DFT results

With LDA, we obtain for PbCdSn2S4 in P2/m a wavenumber of the lowest-lying optical phonon at the Brillouin zone centre (negative if imaginary) of 45.50 cm^-1.
Calculations on Ga2SiTe in I-42d, no. 122 (uniaxial strain ε = -1% along [001]) with r²SCAN (remark: doubtful) yield a relative permittivity εr (electronic contribution, averaged over directions) of 12.27 and a zero-frequency electronic refractive index (directional average) of 3.503.
With DSH, we obtain for PNO in Cc a calculated minimum direct band gap of 9.256 eV.
With HSE06+D3(BJ), we obtain for NiPt2Se6 in R-3, no. 148 a ΔEf of -0.42 eV per atom.
With r2SCAN-L, we obtain for CsKPdBr4 in I-4m2 a ΔEf of -1.40 eV per atom.
With r2SCAN+SOC, we obtain for ScTi5 in P-62m, no. 189 a calculated electronic band gap of 0.00 eV.
Calculations on Ti3TaZn2 in P-3m1, no. 164 with GGA-PBEsol (remark: without LO-TO splitting) yield a highest-frequency Γ mode without LO–TO splitting of 256 cm^-1.
With optB86b-vdW, we obtain for L12 TiPd3 a volume per atom of 14.7 Å^3/atom. As measured, TiPd3 (Pm-3m) has a volume of 13.94 Å³/atom (diffraction).
Calculations on Zn2SnTe4 in P-42m, no. 111 with HISS+SOC yield an electron band mass of 0.14 m_e.
Calculations on ordered RbNa0.5Li0.5ZnO2 in Cm, no. 8 with PBE0 (remark: doubtful: it includes the strain energy of another functional's geometry) yield an excess enthalpy over a mechanical mixture of C2/m RbLiZnO2 and C2/m RbNaZnO2 of 13.96 meV per atom.
Calculations on Zr2AuCu in Cmmm with GGA-PBEsol yield a ΔEf of -0.30 eV per atom.
With v2-sregTM, we obtain for Ir3Zn in P4/mmm a density of states within about 0.2 eV of the Fermi energy of 0.667 states/eV per atom and an average vF of 5.163 10⁵ m/s.